DFT results

RaFAt (space group P4/nmm, #129) by r2SCAN+rVV10+SOC (remark: doubtful) => orientationally averaged effective hole mass (harmonic average) 0.547 m0
Zr6Bi2As (space group P31m, #157), substitutional P on the Bi site, 1 in 6 by r²SCAN => cell length a 7.661 Å, lattice parameter c 3.888 Å, ⟨d⟩ from the doped site to its 9 NNs 2.862 Å, atomic volume change ΔΩ/Ω0 -2.630 %
FeCoPt2 (space group I4/mmm), (100) surface, 3.8 Å film by SevenNet-l3i5 (machine-learned potential) => γ_surf 1.59 J/m²
TiMo3Se8 (space group P-6m2, #187), neutral native Ti interstitial, 36-atom cell by HSE06+D3(BJ) (remark: doubtful: the cells may differ in a second way, such as a distortion that only some of them made, so their differences needn't come from the stated change) => mean density of states in a window of roughly ±0.4 eV centred on EF 0.275 states/eV per atom
La6As3TeSe2 (space group P-1, #2), neutral vacant As site (site 2 of 2), 36-atom cell by HSE => mean density of states in a window of roughly ±0.4 eV centred on EF 0.369 states/eV per atom
CsRbK2Pt2Te4 (space group C2, #5) by HISS => vL (polycrystal) 2.562 km/s, speed of sound (shear waves, polycrystal) 1.290 km/s, elastic Debye temperature θD 131.6 K
K2NaCrF6 (space group Fm-3m), (110) surface, 8.8 Å film by r²SCAN => magnetic moment per atom 0.30 μB per atom
Hg3AsS4Br (space group P63mc) by HSE (remark: doubtful: it relaxed to a cell whose proportions differ from the given one's by over 8%) => calculated largest spacing between adjacent energy levels near the Fermi level 2.539 eV, calculated energy of the lowest unoccupied state relative to the highest occupied state 2.539 eV [experimental value: band gap = 2.43 eV (optical absorption)]
Zr3Ir2AuAl3 (space group P-62m, #189), (10-10) slab, 6.3 Å film by r²SCAN => workfunction 4.03 eV
Ti5Ge3N (space group P63/mcm, #193), substitutional C on the N site, 1 in 4 by GGA-PBEsol => energy of substitution 1.97 eV
Ag8Sn (space group I4/mmm), (001) surface, 8.1 Å film by HSE (remark: doubtful) => mean density of states in a window of roughly ±0.2 eV centred on EF 0.181 states/eV per atom
AlB2-type HfB2 (space group P6/mmm) by r²SCAN => cell length a 3.137 Å, lattice parameter c 3.479 Å [experimental value: a = 3.142, c = 3.476 Å]